First-principles data

compound & symmetry & theory & remark & result & observed \\
\hline
titanium disilicide & #139 & rev-vdW-DF2 & - & energy of formation -0.4 eV per atom & TiSi2 (Fddd): formation enthalpy = -0.591 eV/atom (solute-solvent drop calorimetry) \\
Zr₂NaH₃O₃ & #160 & r2SCAN+rVV10 & without LO-TO splitting & top optical phonon 1460 cm⁻¹ & - \\